Task: estimate the r²SCAN result for Ti8FeAu3 in P4/mmm.
Answer: density of states at the Fermi level 0.47 per eV per atom

Task: estimate the r²SCAN result for orthorhombic PdCu5Al6 in Cmmm, orthorhombic.
Answer: Pd 4d contribution to N(E_F) in states per eV per Pd atom 0.085, Cu 3d contribution to N(E_F) in states per eV per Cu atom 0.045 and Al 3p contribution to N(E_F) in states per eV per Al atom 0.13

Q: What does r²SCAN give for antiperovskite Y3SnC?
A: The perceptual lightness L* is 72, the CIELAB a* is 0.00, the colour coordinate b* is 8 and the C*_ab is 8.

Q: What does r2SCAN+rVV10 give for tetragonal Sr5Sb3F in I4/mcm, tetragonal?
A: The energy separation between the two highest valence bands is 0.00 eV.

Q: What does r2SCAN shifted to the HSE06 gap give for orthorhombic KSr2NbO5 in Immm, orthorhombic?
A: The refractive index along the a axis at 589 nm is 1.95, the RI at 589 nm (along b) is 1.95 and the refractive index n in the crystallographic c direction at λ = 589 nm is 2.03.

Q: What does r2SCAN+rVV10 give for RbAg3ZrSe4 in P-43m?
A: The convex hull distance ΔE_hull is 103 meV/atom, the energy of cohesion is 3.80 eV/atom and the density ρ is 4.89 g/cm3.

Q: What does r²SCAN give for orthorhombic LaZrS3 in Cmcm, orthorhombic?
A: The absorptive part of the interband relative permittivity at 3 eV is 3.3 and the absorptive part of the interband relative permittivity at 5 eV is 7.0.

Task: estimate the r²SCAN result for monoclinic Y4CTe2S in P2/m, monoclinic.
Answer: average Y Bader charge 1.73 e, average C Bader charge -2.43 e, average Te Bader charge -1.40 e and average S Bader charge -1.69 e

Task: estimate the r²SCAN result for tetragonal KCd2AcF8 in I-4m2, tetragonal.
Answer: nearest-neighbour bond length d(Cd–F) 2.38 Å, nearest-neighbour bond length d(Ac–F) 2.50 Å and nearest-neighbour bond length d(K–F) 2.60 Å

Q: What does r²SCAN give for tetragonal La3ScZn4 in P4/mmm, tetragonal?
A: The plasma energy ħω_p is 3.18 eV, the rms Fermi velocity ⟨v_F²⟩^(1/2) is 3.04 ×10⁵ m/s, the ρ_0 × λ is 17.1 ×10⁻¹⁶ Ω m², the smallest intraband plasma frequency is 1.78 eV, the maximum Drude plasma frequency is 3.69 eV and the resistivity–mean free path product along the best axis is 13.2 ×10⁻¹⁶ Ω m².

Q: What does r²SCAN give for rhombohedral CaCu3S3 in R-3, rhombohedral?
A: The elastic shear modulus is 30.1 GPa, the Young's modulus of elasticity is 79.1 GPa, the Poisson's ratio is 0.31, the density ρ is 4.34 g/cm3, the bulk modulus under hydrostatic loading is 69.9 GPa and the universal elastic anisotropy index is 0.43.

Task: estimate the r²SCAN result for Ho2Te4O11 in C2/c.
Answer: V/N 14.4 Å³ per atom
When it is measured, the volume is 14.39 Å³/atom (diffraction).

Q: What does r²SCAN give for rhombohedral Nb3V3Ir2 in R32, rhombohedral?
A: The perceptual lightness L* is 85, the CIELAB a* is -1, the colour coordinate b* is 4 and the C*_ab is 4.

Q: What does r²SCAN give for tetragonal Sc5NiPd4 in P4/mmm, tetragonal?
A: The calculated band gap is 0.00 eV.

Task: estimate the r²SCAN result for hexagonal Ir2Sn3 in P63/mmc, hexagonal.
Answer: unscreened plasma energy of the conduction electrons 5.18 eV, smallest principal Drude plasma energy ħω_p 3.23 eV, position of the lowest plasmon resonance 16.47 eV, solar absorptance of an opaque sample 44 %, visible light transmission (VLT) through a 10 nm film 30 % and spectral width of the hyperbolic regime 0.00 eV

Q: What does r2SCAN+rVV10 give for orthorhombic Ba3GeP4 in Pnma, orthorhombic?
A: The germanium electric field gradient (V_zz) is -8.79 ×10²¹ V/m², the electric field gradient asymmetry η at the germanium nucleus is 0.97, the Ge quadrupolar coupling constant C_Q (absolute value) is 41.7 MHz and the highest zero-field quadrupole resonance frequency of the Ge nuclei is 6.38 MHz.

Q: What does r2SCAN+rVV10 give for monoclinic TlNiS in P21/c, monoclinic?
A: The plasma energy ħω_p is 0.55 eV, the rms Fermi velocity ⟨v_F²⟩^(1/2) is 2.40 ×10⁵ m/s, the ρ_0 × λ is 460 ×10⁻¹⁶ Ω m², the smallest intraband plasma frequency is 0.44 eV, the maximum Drude plasma frequency is 0.66 eV and the resistivity–mean free path product along the best axis is 311 ×10⁻¹⁶ Ω m².

Task: estimate the r²SCAN result for orthorhombic Mg3Hf2Zr2 in Cmmm, orthorhombic.
Answer: resistivity × MFP, worst axis 61.8 ×10⁻¹⁶ Ω m²

Q: What does r²SCAN give for orthorhombic Y2Co2Ag in Cmmm, orthorhombic?
A: The elastic shear modulus is 28.9 GPa, the Young's modulus of elasticity is 76.9 GPa, the Poisson's ratio is 0.33, the density ρ is 6.67 g/cm3, the bulk modulus under hydrostatic loading is 74.8 GPa and the universal elastic anisotropy index is 0.82.

Q: What does r²SCAN give for tetragonal La2MgAg4Al3 in P-4m2, tetragonal?
A: The resistivity × MFP, worst axis is 24.0 ×10⁻¹⁶ Ω m² and the current spin polarization is 10 %.

Q: What does r²SCAN give for tetragonal Ca2LaGaO in P4/mmm, tetragonal?
A: The absorptive part of the interband relative permittivity at 3 eV is 8.8 and the absorptive part of the interband relative permittivity at 5 eV is 6.7.

Task: estimate the r2SCAN+rVV10 result for the 99Ru Mössbauer resonance in monoclinic LiRuCl6 in C2/m, monoclinic.
Answer: δ(Ru) relative to metallic Ru -0.17 mm/s, Ru quadrupole coupling constant -0.21 mm/s, ruthenium electric field gradient (V_zz) -2.68 ×10²¹ V/m² and electric field gradient asymmetry η at the ruthenium nucleus 0.41

Task: estimate the HSE06 result for orthorhombic NiZrSnS3 in Cmcm, orthorhombic.
Answer: calculated smallest valence-to-conduction band separation at the same k-point 0.32 eV, bandgap calculated with spin–orbit coupling (SOC) 0.31 eV and calculated minimum direct band gap with spin-orbit coupling 0.32 eV

Q: What does r²SCAN give for monoclinic CuCo2Se4 in C2/m, monoclinic?
A: The ΔE_f is -0.27 eV/atom.